MnFeGe2 (space group P21) by DFT (PBEsol) => shortest distance between two atoms 2.351 Å
ZrSSe, sheet by HSE03 => electron affinity 5.1 eV
Zr₂CSi (space group Pmc2₁, no. 26), neutral carbon-on-silicon antisite (C_Si), 32-atom supercell, referenced to the pure elements by r2SCAN meta-GGA => formation energy 0.6 eV
CdZnSe₂ (space group P3m1, no. 156), (112̄0) face, thickness t = 4.1 Å by DFT-LDA (remark: doubtful: it includes the strain energy of another functional's geometry) => surface energy 0.4 J/m2
SnSi₅C₆ (space group P3m1, no. 156), neutral vacant silicon site (Va_Si) (site 1 of 5), supercell of 36 atoms by DFT (PBE) => mean outward shift of the defect site's first shell of neighbours 0.338 Å, largest shift of a host atom 0.388 Å
MgHg₃S₄ (space group P3m1, no. 156) by MACE-MPA-0 (machine-learned potential) => shear modulus (Hill average) 14.50 GPa, Young's modulus (Hill average) 39.56 GPa, elastic constant C11 70.71 GPa, elastic constant C12 43.10 GPa, elastic constant C13 33.00 GPa, elastic constant C33 77.53 GPa
NbSe₂ (space group P6₃/mmc, no. 194), neutral vacant selenium site (Va_Se), in the niobium-rich limit, using a cell of 24 atoms by DFT (PBE) (remark: doubtful: it includes the strain energy of another functional's geometry) => formation energy 0.7 eV
CoNiSi₄ (space group R3̄m, no. 166), (112̄0) face, thickness t = 7.5 Å by rev-vdW-DF2 => density of states within about 0.2 eV of the Fermi level 0.389 states/eV per atom
B19 MoIr (space group Pmma, no. 51), (110) face, thickness t = 10.6 Å by DFT-LDA (remark: doubtful: it includes the strain energy of another functional's geometry) => surface energy 3.6 J/m2
wurtzite SiGe (space group P63mc), (11-20) surface, 7.8 Å film, hydrogen-capped by DFT-LDA => calculated smallest direct gap 2.049 eV
Si₂SnGe (space group P4̄m2, no. 115), gallium atom occupying a germanium lattice site (Ga_Ge), site fraction 1/8 by r2SCAN meta-GGA => calculated widest gap near the Fermi level 0.356 eV, calculated gap between filled and empty levels 0.000 eV
rocksalt PbTe, (001) face, thickness t = 9.6 Å by vdW-DF-cx (remark: doubtful: it includes the strain energy of another functional's geometry) => surface energy 0.4 J/m2
ScInAlN₃ (space group P3m1, no. 156), neutral aluminum-on-indium antisite (Al_In), supercell of 24 atoms by DFT (PBEsol) => mean outward shift of the defect site's first shell of neighbours -0.118 Å, largest shift of a host atom 0.123 Å
SnGe₄C (space group P3m1, no. 156), antimony atom occupying a tin lattice site (Sb_Sn), site fraction 1/4 by r2SCAN meta-GGA => lattice constant a 3.920 Å, lattice constant c 9.625 Å, mean distance from the doped site to its 4 nearest neighbours 2.596 Å, change in volume per atom 1.139 %
θ-Al₂O₃, (100) face, thickness t = 17.4 Å by WC (remark: doubtful: it includes the strain energy of another functional's geometry) => surface energy 1.0 J/m2; vs expt.: Al2O3 (phase not stated): mean surface energy = 0.905 J/m² (polycrystal)
InP, (110)-oriented slab, approximately 8 Å thick by PW91 => calculated band gap 1.2 eV
GaInAsSb (space group P3m1, no. 156), (112̄0) face, thickness t = 8.7 Å by MS2 => electron affinity 3.9 eV
cubic Rb₂Se, (110) face, thickness t = 17.2 Å by r2SCAN+D3(BJ)-ATM => ionization energy 3.5 eV
PbCl2-type ThS2 (space group Pnma), (001) surface, 4.3 Å film by DFT (PBEsol) => surface energy 0.3 J/m2
Pb₃S₂Se (space group I4/mmm, no. 139), (110) face, thickness t = 11.9 Å by PET-OMAD-S (machine-learned potential) => surface energy 0.2 J/m2
Ga₃Sb₂As (space group Cm, no. 8) by r2SCAN+D3(BJ)-ATM => calculated band gap 0.3 eV
Au (space group R3̄m, no. 166) by MACE-MPA-0 (machine-learned potential) => volume 18 Å³/atom; vs expt.: Au (Fm-3m): volume = 16.96 Å³/atom (diffraction)
PdSeO4 (space group C2/c), Ag substituting for Pd, 16.7% Ag by DFT (PBEsol) => lattice constant a 7.942 Å, lattice constant b 6.255 Å, lattice constant c 7.739 Å, mean distance from the doped site to its 4 nearest neighbours 2.133 Å, change in volume per atom 0.294 %
NbMoCo₆ (space group P6̄m2, no. 187), platinum atom occupying a cobalt lattice site (Pt_Co) (site 2 of 2), site fraction 1/18 by SevenNet-0 (machine-learned potential) => substitution energy -0.5 eV
WTeSe (space group C2/m, no. 12), 2D sheet, 2-layer stack by PET-MAD-S 1.6+D3(BJ) (machine-learned potential) => cleavage energy 0.4 J/m2
ZnGeO₃ ilmenite, neutral vacant zinc site (Va_Zn), supercell of 40 atoms by DFT (PBEsol) => net spin moment of the cell 2 μB, largest spin moment on one atom 0.131 μB
SnGe₃ (space group R3m, no. 160), bismuth atom occupying a germanium lattice site (Bi_Ge) (next to 1 Ge and 3 Sn), site fraction 1/21 by DFT (PBEsol) => substitution energy 0.9 eV
In₂GaAlN₄ (space group I4̄, no. 82), neutral aluminum-on-gallium antisite (Al_Ga), 32-atom supercell, referenced to the pure elements by r2SCAN meta-GGA (remark: doubtful: it includes the strain energy of another functional's geometry) => formation energy -1.9 eV
SrLi₃ (space group Fm3̄m, no. 225) by DFT (PBE) (remark: doubtful: it includes the strain energy of another functional's geometry) => formation energy 0.0 eV/atom
Ti₄NbReIr₂ (space group R3̄m, no. 166) by DFT-LDA => lattice constant a 4.355 Å, lattice constant c 21.32 Å
tetragonal SrTiO₃ (space group I4/mcm, no. 140), (100) face, thickness t = 8.2 Å by rigid-ion Morse (force field) (remark: doubtful) => surface energy 1.6 J/m2
LiInTe₂ (space group P3m1, no. 156), (112̄0) face, thickness t = 6.8 Å by DFT-LDA => calculated smallest direct gap 1.200 eV; vs expt.: bulk LiInTe2 (tetragonal, I-42d): band gap = 1.5 eV (direct)